Simulation summary

crystal, space group, case, method, theoretical smallest direct gap [eV], measured
zinc-blende GaAs, F-43m, at 1 GPa, GW (G0W0 from PBE), 1.107, "GaAs (sphalerite, F-43m) at ambient pressure: band gap 1.42 eV (298 K)"
LiBGeO4, I-4, at 6 GPa, GW (G0W0 from PBE), 7.981, -
anatase-type stannic oxide, I4_1/amd, -, GW (G0W0 from PBE), 3.571, SnO2 (P42/mnm): band gap 3.6 eV (bulk)
vacancy-ordered double perovskite cesium tin(IV) chloride, -, -, HSE06@PBE, 4.029, "optical gap 4.53 eV (powder, diffuse reflectance)"
zinc-blende ZnSe, -, -1.6% uniaxial strain along [001], DFT (PBEsol), 1.216, unstrained ZnSe (F-43m): band gap 2.7 eV (bulk)
B2NP, P3m1, +1.5% biaxial strain in the (0001) plane, GW (G0W0 from PBE), 1.783, -
zinc-blende ZnS, F-43m, "-3% biaxial strain in the (001) plane, other dimensions held", DFT (PBE), 2.236, "unstrained ZnS (β, F-43m): band gap 3.6 eV (0 K)"
cubic aluminium phosphide, -, -, GW (G0W0 from PBE), 4.121, "smallest direct gap 3.62 eV (zincblende, 298 K)"
rock-salt magnesium selenide, Fm-3m, -, DFT (PBEsol), 2.511, "MgSe (zinc blende, F-43m): band gap 4.05 eV (300 K)"
periclase (magnesia), -, at 3 GPa, DFT (PBE), 4.686, "MgO (rock salt, Fm-3m) at ambient pressure: band gap 7.7 eV"
cubic cesium silver indium bromide, -, on the lattice of Cs2AgBiBr6, HSE06 hybrid DFT, 1.507, "unstrained Cs2AgInBr6 (Fm-3m): optical gap 2.36 eV (powder, diffuse reflectance)"
AlBNP, P3m1, -, DFT (PBEsol), 1.256, -
quartz (silicon dioxide), P3_121, +3% biaxial strain in the (0001) plane, DFT (PBE), 6.012, "unstrained SiO2 (P42/mnm): optical gap 8.75 eV (single crystal, 290 K, optical absorption threshold)"
chalcopyrite silver gallium telluride, -, -, DFT (PBEsol), 0.271, "band gap 1.32 eV (chalcopyrite, direct)"
NaNCO, R3m, at 8 GPa, HSE06@PBE, 6.368, -
InAlP2, P-4m2, +0.8% biaxial strain in the (100) plane, GW (G0W0 from PBEsol), 2.298, "In0.5Al0.5P (zincblende random alloy, F-43m): smallest direct gap 2.6 eV (film, low-temperature optical absorption)"